Simulation summary

hybrid DFT (HSE06) predicts that Tl2CdUBr8 [P2/m] has a computed direct gap Eg^dir of 2.80 eV.

DFT (r2SCAN) predicts that cubic strontium germanate [Pm-3m] has a computed direct gap Eg^dir of 1.71 eV. As measured, it has a smallest direct gap of 3.5 eV (cubic perovskite).

hybrid DFT (HSE06) gives K2BaFeO4 [I-4] a computed direct gap Eg^dir of 3.13 eV.

hybrid DFT (HSE06) gives monoclinic SbS2 [C2/m] a computed direct gap Eg^dir of 2.08 eV, a computed electronic band gap Eg with SOC included of 1.69 eV and a computed lowest direct bandgap including spin-orbit interaction of 2.01 eV.

hybrid DFT (HSE06) gives apatite-type Ca5V3O12Cl a computed direct gap Eg^dir of 5.42 eV and a computed electronic band gap Eg with SOC included of 5.39 eV.

hybrid DFT (HSE06) gives monoclinic rubidium potassium arsenide (Rb4K5As3) [C2/m] a computed direct gap Eg^dir of 0.15 eV, a computed electronic band gap Eg with SOC included of 0.10 eV and a computed lowest direct bandgap including spin-orbit interaction of 0.10 eV.

hybrid DFT (HSE06) predicts that monoclinic strontium chromium tin oxide (Sr3CrSn2O9) [C2/m] has a computed direct gap Eg^dir of 2.41 eV and a computed electronic band gap Eg with SOC included of 2.38 eV.

hybrid DFT (HSE06) predicts that K2NaGdF6 [Fm-3m] has a computed direct gap Eg^dir of 8.05 eV.

hybrid DFT (HSE06) predicts that rhombohedral sodium bifluoride [R-3m] has a computed direct gap Eg^dir of 9.22 eV and a computed electronic band gap Eg with SOC included of 9.20 eV.

hybrid DFT (HSE06) gives monoclinic Ga4SiSe7 [Pc] a computed direct gap Eg^dir of 2.37 eV and a computed electronic band gap Eg with SOC included of 2.32 eV.

hybrid DFT (HSE06) predicts that monoclinic SrHfSi2O7 [C2] has a computed direct gap Eg^dir of 6.86 eV, a computed electronic band gap Eg with SOC included of 6.86 eV and a computed lowest direct bandgap including spin-orbit interaction of 6.86 eV.

hybrid DFT (HSE06) gives orthorhombic chromia [Pbcn] a computed direct gap Eg^dir of 4.53 eV. Measurements on Cr2O3 (corundum, R-3c) find a smallest direct gap of 3.2 eV (film, 300 K, UV-Vis-IR absorption).

hybrid DFT (HSE06) predicts that Na2Pd2US4 [C2/m] has a computed direct gap Eg^dir of 0.33 eV.

hybrid DFT (HSE06) predicts that triclinic C14H32Cl8Fe2N4O6 [P-1] has a computed direct gap Eg^dir of 3.41 eV.

hybrid DFT (HSE06) predicts that Cs2NaSnOF5 [I4mm] has a computed direct gap Eg^dir of 4.62 eV, a computed electronic band gap Eg with SOC included of 4.62 eV and a computed lowest direct bandgap including spin-orbit interaction of 4.62 eV.

hybrid DFT (HSE06) predicts that trigonal PrNdO2S [P3m1] (remark: 4f levels left out) has a computed direct gap Eg^dir of 4.51 eV.

hybrid DFT (HSE06) gives AcNiReO6 [P312] a computed direct gap Eg^dir of 2.37 eV and a computed electronic band gap Eg with SOC included of 2.29 eV.

hybrid DFT (HSE06) gives Ba2LaGaTe5 [Cmc21] a computed direct gap Eg^dir of 1.02 eV, a computed electronic band gap Eg with SOC included of 0.78 eV and a computed lowest direct bandgap including spin-orbit interaction of 0.78 eV.

hybrid DFT (HSE06) gives orthorhombic C4H14GaN [Pnma] a computed direct gap Eg^dir of 6.73 eV and a computed electronic band gap Eg with SOC included of 6.63 eV.

hybrid DFT (HSE06) gives tetragonal barium strontium chloride (BaSr3Cl8) [I4/mmm] a computed direct gap Eg^dir of 6.61 eV and a computed electronic band gap Eg with SOC included of 6.61 eV.

GW (G0W0@r2SCAN) gives orthorhombic iodosyl trifluoride [P2_12_12_1] a computed direct gap Eg^dir of 6.40 eV, a QP weight at the VBM of 0.79, a QP weight at the CBM of 0.82, a computed electronic band gap Eg with SOC included of 6.02 eV and a computed lowest direct bandgap including spin-orbit interaction of 6.08 eV.

hybrid DFT (HSE06) gives rhombohedral silver ruthenium chloride (AgRuCl6) [R-3] a computed direct gap Eg^dir of 1.03 eV.

hybrid DFT (HSE06) gives monoclinic yttrium osmium oxide (Y5Os2O12) [C2/m] a computed direct gap Eg^dir of 1.42 eV.

hybrid DFT (HSE06) gives rhombohedral hafnium niobium oxide (HfNb3O6) [R-3] a computed direct gap Eg^dir of 2.23 eV, a computed electronic band gap Eg with SOC included of 2.00 eV and a computed lowest direct bandgap including spin-orbit interaction of 2.22 eV.

DFT (r2SCAN) gives monoclinic copper(II) phosphate [P2_1/c] a computed direct gap Eg^dir of 1.29 eV.

hybrid DFT (HSE06) gives orthorhombic Ca3BCNBr2 [Pnma] a computed direct gap Eg^dir of 3.15 eV and a computed electronic band gap Eg with SOC included of 3.15 eV.

hybrid DFT (HSE06) gives LiCl·2H2O [P21/c] a computed direct gap Eg^dir of 6.80 eV and a computed electronic band gap Eg with SOC included of 6.78 eV.

r2SCAN+U predicts that orthorhombic cesium indium neptunium bromide (Cs2InNpBr6) [Pmmn] has a computed direct gap Eg^dir of 2.56 eV and a computed electronic band gap Eg with SOC included of 2.49 eV.

hybrid DFT (HSE06) gives monoclinic calcium nickel fluoride (CaNiF5) [C2/c] a computed direct gap Eg^dir of 3.64 eV.

DFT (r2SCAN) predicts that TlPt(SO4)2 [C2/m] has a computed direct gap Eg^dir of 1.57 eV and a computed electronic band gap Eg with SOC included of 1.35 eV.

hybrid DFT (HSE06) gives monoclinic rubidium lithium protactinium telluride (Rb2LiPaTe4) [P2/m] a computed direct gap Eg^dir of 1.66 eV, a computed electronic band gap Eg with SOC included of 1.43 eV and a computed lowest direct bandgap including spin-orbit interaction of 1.48 eV.

GW (G0W0@r2SCAN) gives rhombohedral chromium borate [R-3c] a computed direct gap Eg^dir of 4.01 eV, a computed electronic band gap Eg with SOC included of 3.92 eV, an energy separation between the spin-up and spin-down valence band maxima of 1.78 eV, a CBM splitting between the two spin channels of 0.60 eV, a QP weight at the VBM of 0.73 and a QP weight at the CBM of 0.71.